Computed values

Formula; Space group; Case; Method; Remark; Result; experiment
Pd2NiGe4; R-3m; -; HSE06; -; N(E) within ~0.2 eV of EF 0.292 states/eV per atom; -
Y2Pt3Zn; R-3m; -; PBEsol; -; atomic volume 18.0 Å³/atom; -
Rb2Li2ZnCdSe4; C222; -; SCAN+rVV10; -; atomic volume 25.0 Å³/atom; -
Y3Co2Pd; P4/mmm; -; HSE06; -; calculated bandgap 0.00 eV; -
NaScH4; Cmcm; -; r²SCAN+D3(BJ); -; calculated bandgap 1.64 eV; -
In7AsSb6; R3m; -; PET-MAD-S 1.6 (machine-learned potential); "metallic, and in good metals electrons carry most of the heat; the lattice part leaves out scattering by electrons, so may be too high"; "minimum optical phonon frequency ω_min at the Γ point (imaginary modes negative) 21.06 1/cm; Tr(κL)/3 at 300 K 10.78 W m⁻¹ K⁻¹; in-plane (⊥ c) lattice thermal conductivity at 300 K 10.95 W m⁻¹ K⁻¹; c-axis lattice thermal conductivity at 300 K 10.43 W m⁻¹ K⁻¹; direction-averaged lattice contribution to the thermal conductivity at 300 K with every element isotopically pure 10.82 W m⁻¹ K⁻¹"; -
Sr2CuPdCl8; Fmmm; -; HSE06; not the ground state; enthalpy of formation -1.66 eV per atom; -
NaSrAlH6; F-43m; -; HSE06; -; "calculated Eg (direct) 3.620 eV; direction-averaged hole mass mh (harmonic mean) 0.592 m0; isotropic shear modulus μ (Hill approximation) 25.37 GPa; aggregate Young's modulus Y (VRH) 61.48 GPa; c11 69.33 GPa; c12 18.66 GPa"; -
Pb2ScNbO6; P4/mmm; -; BEEF-vdW; -; calculated bandgap 1.49 eV; Pb2ScNbO6 (alloy, Pm-3m): band gap 3.2 eV (optical absorption edge)
HfTaPd10; C2/m; -; PBEsol; -; enthalpy of formation -0.53 eV per atom; -
monoclinic ZrO2; -; uniaxial [010] strain of -3.6%; LDA; -; calculated Eg (direct) 3.835 eV; unstrained ZrO2 (monoclinic, P21/c): smallest direct gap 5.3 eV (electron energy loss spectroscopy)
Ba4N2HBr; R-3m; -0.75% (0001) biaxial strain; r2SCAN; without LO-TO splitting; highest Γ-point phonon frequency 735 1/cm; -